H4SnNI3 (R3, #146) by r2SCAN → E_form -0.56 eV/atom
PdTa2O6 (P-421m) by PBEsol → V/N 11.9 Å^3/atom
Ag7Pt2 (I4/mmm) by EAM (force field) → Voigt–Reuss–Hill shear modulus 38.80 GPa, polycrystalline Young's modulus (Hill) 105.0 GPa, c11 221.3 GPa, c12 76.89 GPa, c13 99.00 GPa, c33 121.2 GPa
AgCuZnGeTe4 (I-4) by SevenNet-0 (machine-learned potential) → c44 12.37 GPa, ν_H 0.401, longitudinal sound velocity v_l (polycrystalline) 3.173 km/s, S-wave velocity of the polycrystalline material 1.292 km/s, elastic Debye temperature θ_D 140.6 K
GeI3 (R-3, #148), (10-10)-plane biaxial strain: +1.5% by r2SCAN+D3(BJ) → strain energy E_s 0.754 meV/atom, mean in-plane normal stress in the tension-positive convention 0.235 GPa
YPd2Al (P63/mmc), +2% biaxial strain in the (0001) plane by r2SCAN → V/N 19.1 Å^3/atom
beta-USi2 (P6/mmm) by HSE06 → mean density of states in a window of roughly ±0.2 eV centred on E_F 0.490 states/eV per atom, spin polarization ratio near the Fermi energy -12.84 %, maximum local spin moment 2.207 μB
Ga2Sb4N3P3 (P3m1, #156) by rVV10 → calculated E_gap 0.00 eV
Pt3MnY2Si4 (P-4m2, #115) by r2SCAN → E_form -1.01 eV/atom
MnSr3N3 (P6_3/m, #176), AFM stacking of FM (0001) layers by PBEsol → total magnetic moment per atom 0.00 Bohr magnetons per atom
Pd5Mn (Cmmm) by SOGGA → total magnetic moment per atom 0.84 Bohr magnetons per atom
C23H11F5O2S2 (P-1, #2), at p = 2 GPa by rVV10 → lattice parameter a 7.830 Å, cell length b 9.586 Å, c-axis lattice parameter 11.94 Å, density 1.935 g cm⁻³, nearest-neighbor distance averaged over all atoms 1.261 Å, shortest C nearest-neighbour distance 1.081 Å [measured: C23H11F5O2S2 (P-1): a = 8.326, b = 9.951, c = 12.787 Å (293 K, X-ray diffraction, on the paper's own axes)]